First-principles data

r²SCAN run on tetragonal ZrRh2Li intermetallic [No. 123] (remark: without LO-TO splitting) finished: highest zone-center phonon frequency = 445 cm⁻¹
HSE run on tetragonal MgLaCu2Al intermetallic [No. 119] (remark: without LO-TO splitting) finished: highest zone-center phonon frequency = 282 cm⁻¹
MACE-MPA-0+D3(BJ) (machine-learned potential) run on rhombohedral cadmium magnesium sulfide Cd2Mg5S7 [No. 160] finished: volume = 23.2 Å³ per atom
GGA-PBEsol run on rhombohedral tantalum niobium molybdenum carbide TaNbMo2C3 [No. 160] finished: volume = 11.6 Å³ per atom
GGA-PBEsol run on orthorhombic calcium oxide CaO3 [No. 41] finished: mean electronic relative permittivity = 3.281, long-wavelength refractive index (mean over directions) = 1.811
vdW-DF3-opt1 run on tetragonal CuHg2BS4 [No. 82], +1.5% uniaxial strain along [100] finished: energy relative to the unstrained cell = 0.652 meV/atom, uniaxial stress, positive in tension = 0.792 GPa
GGA-PBEsol run on BaIn2S2Se2 [Cccm] finished: lowest optical phonon at the zone centre (negative if imaginary) = 40.09 cm⁻¹, mean electronic relative permittivity = 6.104, mean lattice thermal conductivity at 300 K = 2.102 W/(m K), mean lattice thermal conductivity at 300 K with a single isotope of each element = 2.117 W/(m K), long-wavelength refractive index (mean over directions) = 2.471
GGA-PBEsol run on KTaAs2 [I-42d], +0.8% biaxial strain in the (001) plane finished: lowest optical phonon at the zone centre (negative if imaginary) = 16.18 cm⁻¹
r2SCAN+rVV10 run on tetragonal OsO4 (osmium tetroxide) [No. 121], at 6 GPa finished: volume = 12.5 Å³ per atom [experimental value: OsO4 (C2) at ambient pressure: volume 16.43 Å³/atom (diffraction)]
GGA-PBEsol run on orthorhombic CoPS (cobalt phosphosulfide) [No. 31], -1% uniaxial strain along [100] (remark: doubtful: the gap is so narrow that the bands may be crossed or inverted) finished: theoretical band gap = 0.02 eV [experimental value: unstrained CoPS (pyrite-type derivative, tetragonal): band gap 0.4 eV (298 K)]
HISS run on VRuNi [P-6m2] finished: lowest optical phonon at the zone centre (negative if imaginary) = -156.2 cm⁻¹
HISS run on trigonal LaGd2Pb9 intermetallic [No. 164] finished: density of states within about 0.4 eV of the Fermi level = 0.519 states/eV per atom, spin polarisation near the Fermi level = 3.57 %, largest spin moment on one atom = 7.210 μB, energy of mixing from GdPb3 and LaPb3 in the Pm-3m structure = -0.915 meV/atom
GGA-PBEsol run on rhombohedral magnesium hafnium fluoride MgHfF6 [No. 148] finished: volume = 15.8 Å³ per atom
r2SCAN+rVV10 run on Sc2In2N [R-3m] finished: formation energy = -1.10 eV per atom
GGA-PBEsol run on tetragonal ZrAuIn2 intermetallic [No. 123] finished: formation energy = -0.43 eV per atom
BEEF-vdW run on orthorhombic Pd4Au intermetallic [No. 69] finished: density of states within about 0.4 eV of the Fermi level = 1.546 states/eV per atom
TASK run on MgAg2ZrSe4 [I-42m] finished: mean electron effective mass = 0.69 electron masses
rVV10 run on TaMn4Ru [F-43m], -2% biaxial strain in the (111) plane finished: volume = 12.3 Å³ per atom
GGA-PBEsol run on orthorhombic barium tin telluride BaSn3Te4 [No. 65] finished: volume = 34.0 Å³ per atom
LDA run on hexagonal VTe2 (vanadium ditelluride) [No. 187] finished: largest spin moment on one atom = 1.065 μB
TM run on MgZrIrIn [F-43m], +3% uniaxial strain along [110] finished: volume = 17.9 Å³ per atom
r²SCAN run on tetragonal LaAuZn2Ga intermetallic [No. 119] finished: bulk modulus = 85 GPa
r²SCAN run on monoclinic SiO2 (silica) [No. 5], +1.5% uniaxial strain along [100], other dimensions held (remark: without LO-TO splitting) finished: highest zone-center phonon frequency = 1196 cm⁻¹ [experimental value: unstrained SiO2 (P42/mnm): highest zone-centre phonon 966.2 cm⁻¹ (Raman)]
evGW0@r2SCAN run on orthorhombic Bi2WO6 (bismuth tungstate) [No. 41], -1.5% uniaxial strain along [010] finished: theoretical smallest direct gap = 3.690 eV
PET-OMat-S (machine-learned potential) run on orthorhombic Sc4AsSe3 [No. 65], +3% biaxial strain in the (001) plane, other dimensions held finished: energy relative to the unstrained cell = 18.76 meV/atom, mean in-plane stress, positive in tension = 4.529 GPa
HSE03+SOC run on Nb [Im-3m], +0.75% uniaxial strain along [001] finished: density of states within about 0.2 eV of the Fermi level = 1.346 states/eV per atom, mean Fermi velocity = 6.266 10⁵ m/s
r²SCAN run on BaSnN2 [P4/nmm], on the lattice of BaTiN2 finished: mean distance to the nearest neighbour = 2.150 Å, mean distance from the Sn site to its first shell of neighbours = 1.981 Å
BEEF-vdW run on rhombohedral Sr2SbCl [No. 166] finished: elastic Debye temperature = 173.8 K
PBEsol+D3(BJ) run on Sr2CdSb2 [Cmc21] finished: volume = 30.6 Å³ per atom
HSE06+D3(BJ) run on monoclinic Hf2TiSe4Te2 [No. 12] finished: theoretical band gap = 0.00 eV
r2SCAN+D3(BJ) run on cubic NaRa2O6Br [No. 225], on the lattice of NaRa2O6I finished: lowest optical phonon at the zone centre (negative if imaginary) = 87.82 cm⁻¹, birefringence (extraordinary less ordinary index) = 0.000
SevenNet-l3i5 (machine-learned potential) run on orthorhombic Sr2GaSn intermetallic [No. 38] finished: formation energy = -0.58 eV per atom